Calculated properties

When Pb2P2S7 in C2 (-0.5% axial strain in the [001] direction) is calculated with PBEsol, the volume is 24 Å³/atom.

When MgSnAs2 in R3m (-4.5% uniaxial strain along [0001]) is calculated with PBEsol, the energy relative to the unstrained cell is 10.14 meV/atom and the uniaxial stress, positive in tension is -2.525 GPa.

When an isolated sheet of titanium tin sulfide (TiSnS4) is calculated with PBEsol (remark: doubtful), the work function is 6.3 eV.

When lithium lanthanum manganese oxide (LiLa3MnO7) in P21/m is calculated with r2SCAN, the largest spin moment on one atom is 2.780 μB.

When tungsten molybdenum sulfide (W3MoS8) in P-6m2 (+1.5% [1-100]/[0001] shear strain) is calculated with PBE+D3(BJ), the hole mass (harmonic mean over directions) is 0.673 m_e, the energy relative to the unstrained cell is 0.266 meV/atom and the shear stress is 0.324 GPa.

We ran PBEsol on GeSi6 in R3m and found that its lattice constant a is 3.865 Å, its lattice constant c is 66.22 Å, its density is 2.805 g/cm³, its mean distance to the nearest neighbour is 2.357 Å, its shortest distance from Ge to its first shell of neighbours is 2.378 Å and its longest distance from Ge to its first shell of neighbours is 2.400 Å.

When hafnium zirconium oxide (HfZrO4) in Pc (biaxially strained by +1% in the (100) plane) is calculated with PBEsol, the theoretical band gap is 3.6 eV.

When magnesium hafnium tantalum oxide (MgHfTa2O8) in P2 is calculated with HSE06, the theoretical smallest direct gap is 5.617 eV.

We ran rVV10 on zirconium silver germanide (Zr3Ag4Ge2) in P-62m (biaxially strained by -3% in the (0001) plane) and found that its density of states within about 0.2 eV of the Fermi level is 0.388 states/eV per atom.

When Al6As5Sb in Cm is calculated with PBEsol, the density is 3.811 g/cm³, the mean distance to the nearest neighbour is 2.473 Å, the lattice constant a is 21.11 Å, the lattice constant b is 4.068 Å, the lattice constant c is 6.679 Å and the β of the conventional cell is 90.01 °.

When zinc bismuth oxide (ZnBi2O6) in Pmn21 (-1.2% axial strain in the [010] direction) is calculated with MACE-MPA-0 (machine-learned potential), the energy relative to the unstrained cell is 0.533 meV/atom and the uniaxial stress, positive in tension is -1.002 GPa.

We ran LDA on β-LiAl in Fd-3m (-0.75% biaxial strain in the (001) plane) and found that its density of states within about 0.2 eV of the Fermi level is 0.180 states/eV per atom and its mean Fermi velocity is 5.403 10⁵ m/s.

We ran PBEsol on rhombohedral BaTiO3 (-1.6% axial strain in the [0001] direction) (remark: doubtful) and found that its mean electron mass is 0.93 m_e. Experiment gives unstrained BaTiO3 (phase not stated) an electron mass of 10 m_e (smallest effective mass, slightly oxygen-deficient).

When Ba3NiO4F in I4/mcm is calculated with PBE+U, the largest spin moment on one atom is 2.020 μB.

When sodium gold selenide (NaAuSe) in P4/nmm is calculated with PBEsol (remark: without LO-TO splitting), the top optical phonon is 171 cm-1.

We ran PBEsol on molybdenum tungsten sulfide (MoWS4) in P-6m2 (biaxially strained by -1% in the (0001) plane) and found that its theoretical band gap is 0.8 eV. As measured, unstrained MoWS4 (alloy, P63/mmc) has a band gap of 1.4 eV (photoluminescence at ambient conditions).